Calculated properties

| Formula | Symmetry | Case | Theory | Remark | Result | measured |
|---|---|---|---|---|---|---|
| orthorhombic Rh2Pt | Pnma, #62 | - | r²SCAN+SOC | - | computed band gap 0.0 eV | - |
| rhombohedral V3W3Ge2 | R32, #155 | - | vdW-DF3-opt2 | doubtful: it includes the strain energy of another functional's geometry | formation energy -0.2 eV/atom | - |
| Rb2SeF4Br2 | I4/mmm | neutral Br vacancy, 36-atom cell, from the pure elements | HSE06 | - | formation energy 1.2 eV | - |
| monoclinic Cs3RbAu2P2 | Pm, #6 | - | TASK | - | computed widest gap near the Fermi level 1.539 eV; computed gap between filled and empty levels 1.539 eV | - |
| monoclinic Pb2HgO2Cl2 | C2/m, #12 | - | PBEsol | - | volume 22 Å³/atom | - |
| orthorhombic La5Si2Sb | Fmmm, #69 | neutral antimony-on-silicon antisite defect (site 2 of 2), pure-element reservoirs, 32-atom supercell | r2SCAN | doubtful: the cells may differ in a second way, such as a distortion that only some of them made, so their differences needn't come from the stated change | formation energy -0.9 eV | - |
| ScIn3GaN5 | R3m | (11-20) surface, 5.2 Å film | AM05 | - | electron affinity 3.8 eV | - |
| Ba2NH | P-3m1 | (11-20) surface, 7.7 Å film | MS1 | - | computed band gap 0.6 eV | - |
| ZrMoSi | Pnma | (010) surface, 7.0 Å film | mBEEF | - | work function 3.9 eV | - |
| Ca2Ag2Zn | C2/m | - | PBEsol | - | volume 23 Å³/atom | - |
| triclinic La6OsI10 | P-1, #2 | - | N12-SX | - | computed widest gap near the Fermi level 1.442 eV; computed gap between filled and empty levels 0.870 eV | - |
| Cd2Zn2Se3Te | C2 | Bi substituting for Te, 1 in 4 | DD-r²SCANH | - | computed gap between filled and empty levels 0.000 eV; largest spin moment on one atom 0.317 μB | - |
| trigonal PdFeTe2(11-20) | P-3m1, #164 | 8.0 Å thick | r2SCAN | - | magnetic moment 0.9 μB/atom | - |
| orthorhombic TaMoSe4 | Pmma, #51 | - | rVV10 | - | volume 22 Å³/atom | - |
| trigonal RhNi2Te6(10-10) | P-31m, #162 | 5.8 Å thick | HSE06 | doubtful: it includes the strain energy of another functional's geometry | surface energy 0.7 J/m2 | - |
| Ba3MgAg3 | P-1 | - | r²SCAN+SOC | - | density of states within about 0.4 eV of the Fermi level 0.678 states/eV per atom | - |
| tetragonal La2Rh4AgAs3 | P-4m2, #115 | - | HSE12s | - | density of states within about 0.4 eV of the Fermi level 0.365 states/eV per atom | - |
| Mg2SeS5 | C2/c | - | r2SCAN | - | formation energy -0.6 eV/atom | - |
| Pb2SnSSe2 | Imm2 | (010) surface, 12.0 Å film | r2SCAN | - | computed smallest direct gap 1.336 eV | - |
| tetragonal CaIr4Si2(001) | P42/mnm, #136 | 9.6 Å thick | HSE06 | doubtful: it includes the strain energy of another functional's geometry | surface energy 2.4 J/m2 | - |
| Ta5Nb4Pt | - | (110) thin film, thickness ≈ 9 Å, indexed as {110} in the underlying cubic cell | HSE06 | - | work function 4.7 eV | - |
| hafnium indium carbide MAX phase | - | neutral missing indium atom, pure-element reservoirs, 32-atom supercell | r2SCAN | - | formation energy 3.1 eV | - |
| Cd3Zn3S4Se2 | Cm | - | r²SCANh | - | volume 23 Å³/atom | - |
| orthorhombic Ti4Cu5Ag | Cmmm, #65 | - | PBEsol | - | magnetic moment 0.2 μB/atom | - |
| monoclinic CdI3 | C2, #5 | - | HSE12s | - | computed widest gap near the Fermi level 2.807 eV; computed gap between filled and empty levels 2.807 eV | - |
| L12 Pt3In | Pm-3m | Cu substituting for In, 1 in 8 | r2SCAN | - | lattice constant a 3.997 Å; mean distance from the doped site to its 12 nearest neighbours 2.780 Å; change in volume per atom -1.286 % | - |
| orthorhombic MnCoGe(001) | - | 3.5 Å thick | HSE06 | doubtful | work function 4.3 eV | - |
| rhombohedral CaHgO2(11-20) | R-3m, #166 | 7.1 Å thick | r2SCAN | - | electron affinity 2.3 eV | - |
| Nb2Ru3In | P4/mmm | (110) surface, 6.7 Å film | HSE06 | - | density of states within about 0.2 eV of the Fermi level 0.510 states/eV per atom | - |
| BeTl2GeTe4 | I-42m | - | PBEsol | - | shear modulus (Hill average) 15.61 GPa; Young's modulus (Hill average) 39.96 GPa; elastic constant C11 44.33 GPa; elastic constant C12 20.92 GPa; elastic constant C13 18.47 GPa; elastic constant C33 72.57 GPa | - |
| scheelite lutetium phosphate | - | substitutional indium impurity at the lutetium site, 1/4 substitution | r²SCAN+D3(BJ)-ATM | - | computed widest gap near the Fermi level 4.145 eV; computed gap between filled and empty levels 4.145 eV | undoped LuPO4 (I41/amd): optical gap = 8.6 eV (host exciton creation energy) |
| V2MoMn | - | (110) film, about 8 Å thick, with Fe for the outermost Mn | optB86b-vdW | - | density of states within about 0.2 eV of the Fermi level 1.056 states/eV per atom; spin polarisation near the Fermi level -1.75 %; largest spin moment on one atom 0.781 μB | - |